Computed values

ZrS2 in P-3m1, #164 / PBE+D3(BJ) / volume: 21.8 Å³ per atom
GaBAsP in R3m, #160 / rev-vdW-DF2 / volume: 17.1 Å³ per atom
SbPbS2 in P63/mmc / DFT (PBE) / volume: 28.6 Å³ per atom
CuSb4 in Ccce, #68 / DFT (PBEsol) / volume: 24.2 Å³ per atom
Ga3AlAs4 in Amm2 / PET-OMat-S (machine-learned potential) / volume: 23.7 Å³ per atom
Al2PAs in R3m, #160 / PET-OMAD-S (machine-learned potential) / volume: 21.6 Å³ per atom
Li3N in P6/mmm / DFT (PBE) / volume: 11.1 Å³ per atom; vs experiment: volume 11.36 Å³/atom (diffraction)
VPd3Ni2SiGe2 in Pm, #6, (001)-plane biaxial strain: +1.2% / SevenNet-0 (machine-learned potential) / volume: 13.9 Å³ per atom
HfSnO4 in Cmmm / DFT-LDA / volume: 12.1 Å³ per atom
Cu2HfGeO6 in R3, #146, pressurized to 4 GPa / PET-OMAD-S (machine-learned potential) / volume: 10.1 Å³ per atom
HfZrO4 in P-4m2, #115 / SevenNet-l3i5 (machine-learned potential) / volume: 11.5 Å³ per atom
InAlO3 in R3m, #160, (10-10)-plane biaxial strain: -1.5% / MACE-MPA-0 (machine-learned potential) / volume: 11.1 Å³ per atom